Simulation summary

* rhombohedral Sc3SbTe2 [R-3m]: r²SCAN+rVV10 cell volume per atom 25.3 A^3/atom
* trigonal Sc2HfN3 [P-3m1]: r2SCAN cell volume per atom 11.4 A^3/atom
* cubic Fe3Ge [Pm-3m]: r2SCAN cell volume per atom 12.3 A^3/atom [lab value: Fe3Ge (P63/mmc): volume = 12.21 Å³/atom (diffraction)]
* cubic ScAu2In [Fm-3m]: r2SCAN cell volume per atom 19.1 A^3/atom [lab value: volume = 18.73 Å³/atom (diffraction)]